- orthorhombic VNi₂Pt₅ (space group Pbam, no. 55): r²SCAN heat of formation -0.3 eV atom⁻¹
- orthorhombic ScMg₃Pd₂ (space group Pmc2₁, no. 26): r²SCAN heat of formation -0.6 eV atom⁻¹
- Ba2TaN3 (space group Cmcm): r²SCAN heat of formation -1.3 eV atom⁻¹
- tetragonal CaYAuZn (space group P4mm, no. 99): r²SCAN heat of formation -0.6 eV atom⁻¹
- Yb2(SeO4)3 (space group P21/c): r²SCAN heat of formation -1.6 eV atom⁻¹
- tetragonal SrMg₆Zn₂ (space group P4/mmm, no. 123): r²SCAN heat of formation -0.1 eV atom⁻¹
- orthorhombic Cd(NO₃)(OH)·H₂O (space group Pbca, no. 61): r2SCAN+rVV10 heat of formation -0.9 eV atom⁻¹
- tetragonal TiFePd₁₄ (space group P4/mmm, no. 123): r²SCAN heat of formation -0.2 eV atom⁻¹
- tetragonal Co₂FeSi (space group P4/mmm, no. 123): r²SCAN heat of formation -0.3 eV atom⁻¹; vs experiment: Co2FeSi (Fm-3m): formation enthalpy = -154 kJ/mol (powder, 298 K, high-temperature direct synthesis calorimetry)
- monoclinic PaO(OH)Se (space group P2₁/m, no. 11): r²SCAN heat of formation -2.3 eV atom⁻¹
- monoclinic BiSn₃Te₆ (space group P2₁/m, no. 11): r2SCAN+rVV10 heat of formation -0.2 eV atom⁻¹
- Na3Dy2AcTe6 (space group C2/m): r2SCAN+rVV10 heat of formation -1.6 eV atom⁻¹